Experiment gives Ge (P43212) a bulk modulus of 76 GPa (Ge-III, st12, pressure derivative fixed at 5, compression). vdW-DF-cx predicts that Ge (P43212) has a bulk modulus B of 63 GPa.
MACE-MPA-0 (machine-learned potential) predicts that Co2Pd3 (C2/m) has a formation enthalpy of 0.0 eV atom⁻¹.
r²SCAN+D3(BJ) gives C<sub>4</sub>Te<sub>6</sub> (P2<sub>1</sub>/c, no. 14) (remark: without LO-TO splitting) a top zone-centre optical mode of 1404 cm-1.
Measurements on YP (Fm-3m) find a volume of 22.69 Å³/atom (diffraction). rMS-RPBEl gives YP (Cmcm, no. 63) a mean atomic volume of 23 Å^3/atom.
r²SCAN+rVV10 predicts that MoTe<sub>2</sub> (P-6m2, no. 187) (at 2 GPa) has an average electron effective mass of 0.49 m_e.
PET-OMat-S (machine-learned potential) predicts that MoMnAs (P-43m) (-0.75% uniaxial strain along [110]) has an energy difference ΔE with respect to the unstrained lattice of 0.409 meV/atom and a longitudinal stress in uniaxial tension (+) or compression (−) of -1.129 GPa.
DFT-r2SCAN predicts that BaCaMg2Bi4 (Imma) has a formation enthalpy of -0.7 eV atom⁻¹.
When AlNbO4 (C2/m) is measured, a = 12.156, b = 3.735, c = 6.489 Å (X-ray powder diffraction, on the paper's own axes). DFT-r2SCAN predicts that monoclinic AlNbO4 (C2/m) (-1.6% uniaxial strain along [010]) has a unit cell dimension a of 12.21 Å, a cell length b of 3.704 Å, a unit-cell parameter c of 6.503 Å, a ρ of 4.366 g/cc, an average nearest-neighbor distance ⟨d<sub>NN</sub>⟩ of 1.854 Å and a shortest center-to-vertex distance in the Al coordination polyhedron of 1.841 Å.
DFT-PBEsol predicts that MgSnCl<sub>6</sub> (R-3, no. 148) has a static k value of 9.
Experimentally, CaB4O7 (P21/c) has a formation enthalpy of -798.8 kcal/mol (single crystal, 298 K). DFT (LDA) gives CaB<sub>4</sub>O<sub>7</sub> (Cmcm, no. 63) (remark: doubtful: it includes the strain energy of another functional's geometry) a formation enthalpy of -2.9 eV atom⁻¹.
rev-vdW-DF2 predicts that CSe<sub>2</sub> (P6<sub>3</sub>/mmc, no. 194) has a density of states N(E) averaged over approximately E<sub>F</sub> ± 0.2 eV of 0.622 states/eV per atom and a total energy with respect to the R-3c structure of 779.6 meV/atom.
HISS gives Sr<sub>2</sub>Au<sub>3</sub>Ag<sub>4</sub> (Fmmm, no. 69) (+1.5% uniaxial strain along [001]) a calculated band gap of 0.0 eV.
MACE-MPA-0 (machine-learned potential) predicts that IrCr2PO8 (Cmmm) has a lowest zone-center optical phonon frequency (negative if imaginary) of 128.7 cm-1.
DFT-PBEsol predicts that Mg<sub>2</sub>SiGeP<sub>2</sub>As<sub>2</sub> (C2, no. 5) (C2 order with 50% unlike pairs) has a formation enthalpy of -0.3 eV atom⁻¹.
DFT-PBEsol gives In4NSb3 (R3m) (at 4.5 GPa) a calculated band gap of 0.0 eV.
HSEsol predicts that AgAl<sub>4</sub> (R-3m, no. 166) has a density of states N(E) averaged over approximately E<sub>F</sub> ± 0.2 eV of 0.252 states/eV per atom.